HfRhSn [P-62c] | r2SCAN meta-GGA | lattice constant a 7.326 angstrom | c-axis length 7.219 angstrom; vs experiment: a = 7.32, c = 7.148 Å (single crystal, single-crystal X-ray diffraction)